Calculated properties

According to PET-MAD-S 1.6 (machine-learned potential), Cs2NF (Imm2, #44) has an energy of formation of -0.42 eV per atom. At the DFT-PBEsol level, the (11-20) surface of rhombohedral CsGeCl3 (R3m) (7.7 Å film) shows an ionization potential of 5.83 eV. At the rSCAN level, a two-dimensional crystal of Mg4I5Br3 (Cm, #8) (1-layer slab) shows an ionization potential of 6.80 eV. According to DFT (LDA), a Ge dopant on a P site (next to 1 Al and 3 In) in InAlPAs (R3m, #160) (sublattice concentration 1/8) (remark: doubtful: the moment doesn't fit the electron count, so bands are partly filled on this k-mesh) has a net spin moment of the cell of 0.514 μB and a largest spin moment on one atom of 0.136 μB. At the DFT-PBEsol level, neutral antisite C on the Ge sublattice (site 1 of 5) in SnSi5Ge5C (Pm, #6) (24-atom host supercell) shows a density of states within about 0.4 eV of the Fermi level of 0.182 states/eV per atom. At the PBE+D3(BJ) level, neutral interstitial Ga in GaBBi2 (P3m1, #156) (36-atom host supercell) shows a density of states within about 0.4 eV of the Fermi level of 0.269 states/eV per atom. At the DFT-PBE level, a Pb dopant on a Pt site in Fe6PtPd (P4/mmm, #123) (sublattice concentration 1/4) shows a density of states within about 0.4 eV of the Fermi level of 1.056 states/eV per atom, a spin polarisation near the Fermi level of -59.25 % and a largest spin moment on one atom of 2.677 μB. At the PBE+D3(BJ) level, a sheet of Zn2PBr (P3m1) (2 layers) shows a cleavage energy of 0.33 J/m². At the DFT (r2SCAN) level, CsPbIBr2 (P4/mmm, #123) shows a density of 4.624 g/cm³, a mean distance to the nearest neighbour of 3.262 Å, a lattice constant a of 5.948 Å, a lattice constant c of 6.362 Å, a mean distance from Br to its 2 nearest neighbours of 2.974 Å and a mean distance from I to its 2 nearest neighbours of 3.181 Å. According to DFT-PBE, neutral antisite Sn on the Si sublattice (site 1 of 5) in SnGe2Si5 (R3m, #160) (32-atom simulation cell, with respect to the elemental phases) has a defect formation energy of 0.36 eV. According to PET-OMAD-S+D3(BJ) (machine-learned potential), Bi2Sb6SeSTe10 (Pm, #6) has an energy of formation of -0.18 eV per atom. According to DFT-PBE, a neutral vacancy on the Se sublattice (site 2 of 3) in a sheet of Ge4SSe3 (32-atom simulation cell, with respect to the elemental phases) (remark: doubtful: it includes the strain energy of another functional's geometry) has a defect formation energy of 1.77 eV. According to DFT-PBEsol, the (11-20) facet of CdZnPF (P-6m2, #187) (6.1 Å thick film) has an electron affinity of 4.28 eV. According to HSE06@PBE, the (10-10) facet of wurtzite GaN (5.5 Å thick film) has a theoretical smallest direct gap of 3.152 eV. In the lab, bulk GaN (wurtzite, P63mc) shows a band gap of 3.4 eV (optical). According to DFT (LDA), Co3Ir (Pm-3m, #221) has a net moment of 0.93 μB per atom. According to r2SCAN+D3(BJ)-ATM, N substituting for O (site 1 of 4) in MgZn3O4 (Cm) (under -2.4% of biaxial strain in the (11-20) plane, 1 in 16) (remark: doubtful: it includes the strain energy of another functional's geometry) has a substitution energy of 5.76 eV. At the DFT-PBEsol level, the (11-20) facet of CdZnSe2 (R3m, #160) (4.1 Å thick film) shows an electron affinity of 3.67 eV. At the PBE0@PBE level, a two-dimensional crystal of InAlSeTe (P3m1, #156) (3-layer) (remark: doubtful) shows an ionization potential of 6.17 eV. According to MACE-MPA-0 (machine-learned potential), the (110) surface of half-Heusler TaFeSb (F-43m) (6.3 Å film) has a surface energy of 1.67 J/m². According to DFT-PBE, the (110) facet of monoclinic CoGe (C2/m, #12) (7.1 Å thick film) has a density of states within about 0.2 eV of the Fermi level of 0.767 states/eV per atom. According to DFT-PBEsol, SrAlSnH (P3m1) has an energy of formation of -0.49 eV per atom. At the DFT-PBE level, a neutral vacancy on the Zr sublattice in ZrTiO4 (P2/c, #13) (36-atom simulation cell, with respect to the elemental phases) (remark: doubtful: it includes the strain energy of another functional's geometry) shows a defect formation energy of 14.74 eV. At the DFT (r2SCAN) level, the (001) facet of Ge2Si (C2/c, #15) (16.2 Å thick hydrogen-passivated film) shows a theoretical smallest direct gap of 1.052 eV. According to DFT-PBEsol, SnPb2HgSeTe3 (Pm, #6) has an energy of formation of -0.28 eV per atom.